{"compound": "ordered Na0.75Li0.25S", "space_group": "P-6m2", "system": "(11-20) facet, 10.8 Å film", "method": "vdW-DF", "CBM depth below vacuum [eV]": 2.86}
{"compound": "ZnMg2", "space_group": "P-62m", "system": "(10-10) facet, 13.9 Å film", "method": "GGA-PBE", "theoretical E_gap [eV]": 0.00}
{"compound": "Ga4Al2Se3S3", "space_group": "Cm", "method": "PET-OMat-S+D3(BJ) (machine-learned potential)", "formation energy from the elements [eV per atom]": -0.70}
{"compound": "TaAlO4", "space_group": "Pbcn", "method": "HSE06@PBE", "theoretical lowest direct bandgap [eV]": 5.348}
{"compound": "Ga2AlAs3", "space_group": "Cm", "system": "neutral As-on-Ga antisite, 30-atom cell, from the pure elements", "method": "DFT-LDA", "remark": "doubtful: it includes the strain energy of another functional's geometry", "E_form [eV]": 1.63}
{"compound": "rock-salt YN", "space_group": "Fm-3m", "system": "(110) surface, 8.6 Å film", "method": "r²SCAN", "⟨dNN⟩ [Å]": 2.327, "geometric slab thickness excluding atomic radii [Å]": 6.702, "minimum interatomic distance [Å]": 2.285}
{"compound": "CaCu2O3", "space_group": "Pmmn", "system": "Al substituting for Cu, 1 in 8", "method": "SevenNet-l3i5 (machine-learned potential)", "substitution energy [eV]": -4.66}
{"compound": "In2Al3YN6", "space_group": "P3m1", "system": "C on the N site (site 1 of 6), 1 in 24", "method": "GGA-PBEsol", "substitution energy [eV]": 4.11}
{"compound": "WTeSe", "space_group": "C2/m", "system": "2D sheet, 1 layer", "method": "PBE+D3(BJ)", "CBM depth below vacuum [eV]": 3.39}
{"compound": "NiPdSi2", "space_group": "Pmn21", "system": "(100) facet, 8.5 Å film", "method": "GGA-PBE", "work function Φ [eV]": 4.58}
{"compound": "In2BAs3", "space_group": "P3m1", "system": "(11-20) facet, 4.0 Å film", "method": "PBEsol+D3", "theoretical E_gap [eV]": 1.43}
{"compound": "BiSb3Se2Te4", "space_group": "Cm", "system": "2D sheet, 2 layers", "method": "PBE+D3(BJ)", "average electron effective mass [m_e]": 0.09}
{"compound": "ZnTi4SiC2", "space_group": "P-6m2", "system": "neutral missing Ti atom (site 2 of 2), 32-atom cell", "method": "RPBE", "DOS within ~0.4 eV of EF [states/eV per atom]": 0.498}
{"compound": "Li3LaCSe", "space_group": "P3m1", "system": "(11-20) surface, 10.1 Å film", "method": "HSE06@PBE", "theoretical E_gap [eV]": 1.56}
{"compound": "Na3CaYSe4", "space_group": "P-43m", "system": "Pb substituting for Y, 1 in 4", "method": "GGA-PBEsol", "substitution energy [eV]": 4.19}
{"compound": "LiNaGeTeO6", "space_group": "R3", "method": "MACE-MPA-0 (machine-learned potential)", "C44 [GPa]": 11.54, "highest Γ-point phonon frequency of the simulation cell [1/cm]": 665.0, "Poisson's ratio from the Hill-averaged bulk and shear moduli": 0.253, "longitudinal sound speed in the polycrystalline material [km/s]": 4.585, "vt (polycrystal) [km/s]": 2.635, "elastic-constant Debye temperature TD [K]": 375.6}
{"compound": "PtS", "space_group": "P42/mmc", "method": "GGA-PBEsol", "volume per atom [Å³ per atom]": 18.3, "experimental value": "volume = 18.36 Å³/atom (diffraction)"}
{"compound": "3R-MoSe2", "system": "2D sheet, 1 layer", "method": "WC", "CBM depth below vacuum [eV]": 3.75}
{"compound": "TiCoSi", "space_group": "P31m", "system": "neutral Si vacancy (next to 3 Co and 6 Ti), 27-atom cell", "method": "GGA-PBE", "DOS within ~0.4 eV of EF [states/eV per atom]": 0.722}
{"compound": "MnRhS4", "space_group": "P21/c", "system": "(010) facet, 8.2 Å film", "method": "GGA-PBEsol", "remark": "doubtful", "E_surf [J/m2]": 1.26}
{"compound": "ZnBeS2", "space_group": "P3m1", "system": "Cl on the S site (next to 3 Be and 1 Zn), under -3% of biaxial strain in the (0001) plane, 1 in 18", "method": "PET-OMat-S (machine-learned potential)", "substitution energy [eV]": 0.87}
{"compound": "CrB-type CaSi", "space_group": "Cmcm", "system": "(001) facet, 5.8 Å film", "method": "r²SCAN", "work function Φ [eV]": 3.56}
{"compound": "GeSi3C3Sn", "space_group": "P3m1", "system": "(11-20) facet, 5.1 Å film", "method": "PBEsol+D3", "theoretical E_gap [eV]": 0.00}
{"compound": "VSc2N3", "space_group": "P-3m1", "system": "(10-10) facet, 13.3 Å film", "method": "r2SCAN+D3(BJ)", "E_surf [J/m2]": 3.04}